Simulation summary

Compound, Space group, System, Functional, Remark, Result, measured
BN, F-43m, "(001) biaxial strain, ε = -2%", BLYP, -, volume 5.9 Å³ per atom, unstrained BN (F-43m): volume 5.91 Å³/atom (diffraction)
hcp Ag, P63/mmc, hcp (A3) input geometry, PBEsol, -, longitudinal speed of sound in a polycrystal 3.909 km/s; transverse speed of sound in a polycrystal 1.817 km/s; elastic Debye temperature 238.4 K, "Ag (Fm-3m): longitudinal speed of sound 3.6 km/s (approximate), transverse speed of sound 1.59 km/s (polycrystal, 293 K); Ag (fcc, Fm-3m): Debye temperature 212 K (at T near the Debye temperature, x-ray diffraction)"
GaAl2P3, I-4m2, -, PET-OMAD-S (machine-learned potential), -, volume 20.3 Å³ per atom, -
SiO2, Cc, under 9 GPa, LDA, -, calculated band gap 6.00 eV, "SiO2 (amorphous, fused silica) at ambient pressure: band gap 8.9 eV"
PbGe, F-43m, -, PET-OMAD-S (machine-learned potential), -, longitudinal speed of sound in a polycrystal 2.687 km/s; transverse speed of sound in a polycrystal 1.199 km/s; elastic Debye temperature 127.4 K, -
layered LiCoO2, R-3m, -, PBE, without LO-TO splitting, top optical phonon 570 cm⁻¹, "highest zone-centre phonon 595 cm⁻¹ (rhombohedral layered, Raman spectroscopy)"
orthorhombic OsB2, Pmmn, -, r2SCAN, -, volume 9.2 Å³ per atom, volume 9.18 Å³/atom (diffraction)
AgZr2, I4/mmm, -, r2SCAN, -, resistivity at 300 K 25.4 μΩ cm, -